Computed values

[HSE06 hybrid DFT] trigonal In₅AlP₅As (P3m1, trigonal): calculated bandgap = 1.33 eV
[Hartree-Fock] rhombohedral SnGeSeTe (R3m, rhombohedral), +2% equibiaxial strain in (101̄0), other strain components zero: calculated bandgap = 4.45 eV
[r2SCAN meta-GGA] BaSnO3 (R-3): calculated bandgap = 3.46 eV; vs measured: BaSnO3 (phase not stated): band gap 2.99 eV (single crystal, 297 K, indirect, undoped, extrapolated absorption edge, optical absorption)
[r2SCAN+rVV10] MnPtP (P4/nmm): calculated bandgap = 0.00 eV
[HISS] MoCo (Pnma): calculated bandgap = 0.00 eV
[r2SCAN meta-GGA] Sc2OS2 (P4/nmm), +2.4% biaxial strain in the (001) plane: calculated bandgap = 0.26 eV
[HSE06 hybrid DFT] hexagonal LuF₃ (P6₃/m, hexagonal), cell parameters taken from NpF₃: calculated bandgap = 8.97 eV
[HSE06+D3(BJ)] monoclinic C₂H₆Cd (P2₁/c, monoclinic): calculated bandgap = 4.86 eV
[DFT-LDA] monoclinic C₆H₁₀Se₆ (C2, monoclinic), under an applied pressure of 6 GPa: calculated bandgap = 0.70 eV
[CAM-B3LYP] rhombohedral SrB₂PbS₆ (R3̄, rhombohedral): calculated bandgap = 3.55 eV
[mBEEF] CdLa2MnO6 (R3), R3 order with 57% unlike pairs: calculated bandgap = 2.68 eV
[M11-L] rhombohedral CaBi₂TiO₆ (R3, rhombohedral), under an applied pressure of 16 GPa: calculated bandgap = 2.89 eV
[LDA (VWN)] tetragonal Hf₂Nb₅ (I4/mmm, tetragonal): calculated bandgap = 0.00 eV
[DFT (PBEsol)] Cu2CdTiSeS3 (P1): calculated bandgap = 0.60 eV
[r2SCANh] monoclinic AgZnNbO₄ (C2, monoclinic), C2 configuration: calculated bandgap = 2.41 eV
[HSE06 hybrid DFT] tetragonal Fe₃CoPd₂Ni₆ (P4mm, tetragonal), +1.5% biaxial strain parallel to (110): calculated bandgap = 0.00 eV
[MN15-L] trigonal NaMgScI₆ (P312, trigonal): calculated bandgap = 2.96 eV
[r2SCAN meta-GGA] monoclinic HfTiS₃Se (Pm, monoclinic), +1.5% equibiaxial strain in (100), other strain components zero: calculated bandgap = 0.47 eV
[DFT (PBEsol)] monoclinic C₃H₉Br₂ISe (C2/c, monoclinic): calculated bandgap = 2.30 eV
[HSE06 hybrid DFT] Nb2Sn3Ge (Fdd2), -1.2% uniaxial strain along [001]: calculated bandgap = 0.00 eV
[DFT-LDA] skippenite (Bi₂Se₂Te), +2.4% uniaxial strain parallel to [0001]: calculated bandgap = 0.81 eV; vs measured: unstrained Bi2Se2Te (alloy, R-3m): band gap 0.25 eV (ARPES at 10-80 K)
[DFT (PBEsol)] tetragonal Hf₂Fe₂In (P4/mbm, tetragonal), cell parameters taken from Ti₂Fe₂In: calculated bandgap = 0.00 eV
[vdW-DF3-opt2] tetragonal Ta₃NbRu₄ (I4/mmm, tetragonal), +0.8% uniaxial strain parallel to [110]: calculated bandgap = 0.00 eV
[HSE06 hybrid DFT] monoclinic La₃Y₃P₂As₄ (C2, monoclinic): calculated bandgap = 0.00 eV
[HSE06+D3(BJ)] monoclinic Hf₃S₄Te₂ (C2/m, monoclinic): calculated bandgap = 0.00 eV
[HSE06 hybrid DFT] Co4PdCu (P-6), -0.8% uniaxial strain along [11-20]: calculated bandgap = 0.00 eV
[DFT (PBEsol)] monoclinic Pd₆Co (C2/m, monoclinic), cell parameters taken from Pd₆Pt: calculated bandgap = 0.00 eV
[PBEsol+DMFT] trigonal V₂Pt₃S₄Se₆ (P3m1, trigonal), -1.5% biaxial strain parallel to (0001): calculated bandgap = 0.00 eV
[HSE06 hybrid DFT] monoclinic PdTe₅ (C2/m, monoclinic), -2% biaxial strain parallel to (001): calculated bandgap = 0.00 eV
[HSE06+D3(BJ)] triclinic C₂₆H₁₂F₆N₂S₄ (P1̄, triclinic): calculated bandgap = 2.00 eV
[evGW0@r2SCAN] triclinic ReTe₂Cl₁₂ (P1̄, triclinic): calculated bandgap = 2.89 eV
[mTASK] monoclinic Ba₂Si₃O₈ (C2/m, monoclinic), cell parameters taken from Sr₂Si₃O₈: calculated bandgap = 6.59 eV